DFT results

Within DFT (PBE), CrF$_6$K$_2$Mg (I4/mmm) (at 10 GPa) is found to have a volume per atom of 12.6 Å³ per atom.
Within PET-OMat-S (machine-learned potential), gamma-TiCu (P4/nmm) is found to have a volume per atom of 14.3 Å³ per atom. When it is measured, the volume is 14.22 Å³/atom (diffraction).
Ga4As3Bi (Pmm2) (at 4 GPa) was studied in GFN1-xTB (tight binding), where its volume per atom equals 25.3 Å³ per atom.
Sn4Ge9Si3 (P3m1) was studied in PET-MAD-S 1.6 (machine-learned potential), where its volume per atom equals 25.3 Å³ per atom.
FeNiB2 (P21/m) (-0.8% uniaxial strain along [001]) was studied in PET-OMat-S (machine-learned potential), where its volume per atom equals 7.9 Å³ per atom.
Within DFT (PBEsol), MgSe$_5$Zn$_4$ (R3m) is found to have a volume per atom of 23.1 Å³ per atom.
Within DFT-LDA, Al$_3$GaN$_4$ (P3m1) (+1.6% uniaxial strain along [0001]) is found to have a volume per atom of 10.6 Å³ per atom.
Within DFT (PBEsol), CoRu$_5$ (P$\bar{3}$m1) is found to have a volume per atom of 12.9 Å³ per atom.
Within DFT (PBE), wurtzite CSi (+0.75% biaxial strain in the (0001) plane) is found to have a volume per atom of 10.7 Å³ per atom. Experiment gives unstrained CSi (P63mc) a volume of 10.34 Å³/atom (diffraction).
NbS$_4$W (P$\bar{6}$m2) was studied in GFN1-xTB (tight binding), where its volume per atom equals 16.8 Å³ per atom.
Within DFT (PBEsol), CGe$_2$O$_6$ (C222) is found to have a volume per atom of 13.1 Å³ per atom.
Within LAK, AsInN$_2$ (P$\bar{4}$m2) is found to have a volume per atom of 15.2 Å³ per atom.